Computed values

Formula  Space group  Case  Method  Remark  Result  measured
SiO2  P6222  +1% uniaxial strain along [0001], other dimensions held  vdW-DF2  without LO-TO splitting  maximum zone-center phonon frequency (no LO-TO splitting) 1115 cm⁻¹  unstrained SiO2 (P42/mnm): highest zone-centre phonon 966.2 cm⁻¹ (Raman)
In4AlN5  C2/m  -  DFT-PBEsol  -  me* 0.11 m₀  -
SnCoCuAg  Pmm2  -  PET-OMat-S (machine-learned potential)  -  VRH shear modulus G 32.36 GPa; Hill-averaged Young's modulus 88.10 GPa; νH 0.361; polycrystalline longitudinal sound velocity 3.981 km/s; S-wave velocity of the polycrystalline material 1.855 km/s; Debye temperature derived from elastic moduli 249.9 K  -
Sn2InPd  P-3m1  -  DFT-PBEsol  -  ΔHf -0.3 eV/atom  -
Li3SbO4  I4/mmm  +0.8% biaxial strain in the (001) plane  vdW-DF-cx  -  V/N 10 Å3/atom  unstrained Li3SbO4 (P2/c): volume 9.49 Å³/atom (293 K, diffraction)
SrGaAl2As  P3m1  -  DFT-r2SCAN  -  V/N 23 Å3/atom  -
Sc2Ge2Te5  P-3m1  -  DFT (LDA)  -  V/N 27 Å3/atom  -
Nb2RbO5  Cmmm  (001) in-plane biaxial strain of -0.75%  rev-vdW-DF2  -  DOS within ~0.2 eV of EF 0.207 states/eV per atom; strain energy Es 1.949 meV/atom; mean biaxial stress (tension positive) -3.307 GPa  -
chalcopyrite-type zinc tin antimonide  -  -  optB88-vdW  -  V/N 33 Å3/atom  -
GaAl5As4Sb2  P1  (100) in-plane biaxial strain of -1%  DFT (LDA)  -  calculated VBM–CBM gap 0.8 eV  -
ordered HgS0.5Se0.5  P3m1  -  rev-vdW-DF2  -  V/N 29 Å3/atom  -
Bi2O2Se (bismuth oxyselenide)  I4/mmm  -  r²SCAN+D3(BJ)  -  calculated VBM–CBM gap 0.7 eV  -